formula	symmetry	case	theory	remark	result	observed
cubic LuPtSn	No. 216	-	GGA-PBEsol	-	magnetic moment 0.0 μB/atom	-
orthorhombic TiV<sub>2</sub>H<sub>6</sub>	No. 71	non-spin-polarized	r2SCAN meta-GGA	-	volume 6 Å³/atom	-
monoclinic CaMnO<sub>2</sub>	No. 11	-	r2SCAN+U	-	formation energy -2.6 eV/atom	-
cubic Ta<sub>3</sub>MoC<sub>4</sub>	No. 221	-	r2SCAN meta-GGA	-	density 13.04 g/cm³; energy above competing phases 85 meV/atom; cohesive energy 7.96 eV/atom; states at Fermi level 0.40 per eV per atom	-
monoclinic dicalcium ruthenate (Ca<sub>2</sub>RuO<sub>4</sub>)	No. 14	-	r2SCAN meta-GGA	-	spin polarisation of a current along its best direction 0.0 %; largest altermagnetic splitting 0.00 eV; mean altermagnetic splitting 0.000 eV; lead of the best altermagnetic order over the best other -6.3 meV per magnetic atom	-
orthorhombic La<sub>2</sub>SiB<sub>7</sub>	No. 26	-	r2SCAN meta-GGA	-	shear modulus 140.8 GPa; Young's modulus 326 GPa	-
hexagonal Fe<sub>3</sub>Be<sub>2</sub>Ge	No. 191	-	r2SCAN meta-GGA	the magnetic order is undecided	magnetic moment 0.9 μB/atom	-
orthorhombic MnGaF<sub>3</sub>	No. 63	-	r2SCAN+U	-	magnetic moment 0.0 μB/atom	-
orthorhombic lanthanum iron oxide	No. 62	-	r2SCAN meta-GGA	-	shear modulus 81 GPa; Young's modulus 211 GPa	Young's modulus = 213 GPa (ceramic)
orthorhombic ScRh<sub>3</sub>B	No. 47	-	GGA-PBEsol	the magnetic order is undecided	magnetic moment 0.0 μB/atom	-
tetragonal SrMnAsF	No. 129	transition: Néel	r2SCAN fit to orders, mean field	-	mean-field Néel temperature by the fit to orders 1457 K	-
rhombohedral BiCu<sub>3</sub>S<sub>3</sub>	No. 161	-	r2SCAN meta-GGA	-	volume 19 Å³/atom	BiCu3S3 (P212121): volume = 19.26 Å³/atom (diffraction)
vacancy-ordered double perovskite Cs2HfBr6	Fm-3m	gap: HSE06	the Bethe-Salpeter equation (on r2SCAN's bands)	-	binding energy of the lowest singlet exciton by the Bethe-Salpeter equation 1.445 eV; height of the first bright exciton above the lowest singlet 356 meV; total oscillator strength of the first bright exciton 1.97 per nm³; best-polarised oscillator strength of the first bright exciton 2.0 per nm³; height of the lowest singlet exciton above the lowest triplet 188.6 meV	-
BaPdSc2Se6	C2/m	-	HSE06 hybrid DFT	-	theoretical band gap 0.6 eV	-
monoclinic bismuth(I) bromide (BiBr)	No. 12	-	r2SCAN+rVV10	-	magnetic moment 0.0 μB/atom	-
Zr2TiP2Br2	R-3m	-	r2SCAN+rVV10	-	formation energy -1.4 eV/atom	-
orthorhombic AgInSeS	No. 24	-	r2SCAN meta-GGA	-	magnetic moment 0.0 μB/atom	-
trigonal Th<sub>2</sub>AsON	No. 156	-	HSE06 hybrid DFT	-	formation energy -2.4 eV/atom	-
monoclinic Cs<sub>3</sub>BP<sub>2</sub>	No. 15	-	r2SCAN+rVV10	-	density 3.62 g/cm³; energy above competing phases -128 meV/atom; cohesive energy 3.21 eV/atom	Cs3BP2 (monoclinic): density = 3.548 g/cm³ (single crystal, X-ray density)
hexagonal RbCuSe	No. 194	-	HSE06 hybrid DFT	-	theoretical least direct gap 1.23 eV; density 4.74 g/cm³; energy above competing phases 40 meV/atom	-
tetragonal Sr<sub>3</sub>Al<sub>2</sub>O<sub>5</sub>Cl<sub>2</sub>	No. 139	non-spin-polarized	r2SCAN meta-GGA	-	volume 15 Å³/atom	Sr3Al2O5Cl2 (P212121): volume = 17.43 Å³/atom (diffraction)
hexagonal NaBaBi	No. 189	-	HSE06 hybrid DFT	-	theoretical least direct gap 0.90 eV; theoretical band gap with spin-orbit coupling 0.45 eV	-
GdAlB4	Cmmm	-	r2SCAN meta-GGA	-	volume 10 Å³/atom	-
triclinic C<sub>2</sub>S<sub>4</sub>F<sub>2</sub>	No. 2	-	PBE+D3	-	magnetic moment 0.0 μB/atom	-
monoclinic Na<sub>2</sub>TeI<sub>6</sub>	No. 12	-	r2SCAN+rVV10	-	magnetic moment 0.0 μB/atom	-
orthorhombic Na<sub>2</sub>ZnSe<sub>2</sub>	No. 72	-	HSE06 hybrid DFT	-	volume 24 Å³/atom	-
orthorhombic LiFeF<sub>4</sub>	No. 65	bands: r2scan	constrained RPA (on r2SCAN's bands without spin)	-	repulsion U in the frontier d bands by constrained RPA 6.4 eV; Hund's coupling J in the frontier d bands by constrained RPA 0.55 eV; ratio U/W of the frontier d bands by constrained RPA 2.01; ratio of the cost of moving an electron between two ions to its orbitals' spread by hopping 15.51	-
monoclinic K<sub>4</sub>BaF<sub>6</sub>	No. 12	-	HSE06 hybrid DFT	-	theoretical least direct gap 7.88 eV; density 2.79 g/cm³; energy above competing phases 63 meV/atom	-
V2O5	Fdd2	-	r2SCAN meta-GGA	-	volume 19 Å³/atom	V2O5 (Pmmn): volume = 12.65 Å³/atom (diffraction)
triclinic Mn<sub>2</sub>Cr<sub>5</sub>O<sub>12</sub>	No. 2	-	r2SCAN+U	-	energy above competing phases 25 meV/atom; states at Fermi level 0.13 per eV per atom	-
tetragonal GdTl	No. 123	-	r2SCAN meta-GGA	-	shear modulus 23 GPa; Young's modulus 61 GPa	-
orthorhombic LiMnAs	No. 70	-	r2SCAN meta-GGA	-	volume 18 Å³/atom	LiMnAs (P4/nmm): volume = 18.72 Å³/atom (diffraction)